DFT results

Q: What does revPBE+D3(BJ) give for In3P2Sb (No. 156)?
A: The mean atomic volume is 28.5 Å3/atom.

Q: What does PBE+D3(BJ) give for InBNAs (No. 187)?
A: The mean atomic volume is 18.2 Å3/atom.

Q: What does PBE+D3(BJ) give for ZnO (No. 194)?
A: The mean atomic volume is 14.3 Å3/atom.
Experimentally, ZnO (P63mc) has a volume of 11.90 Å³/atom (298 K, diffraction).

Q: What does SevenNet-l3i5 (machine-learned potential) give for CsCl-type CoFe?
A: The mean atomic volume is 11.5 Å3/atom.
In the lab, it shows a volume of 11.66 Å³/atom (diffraction).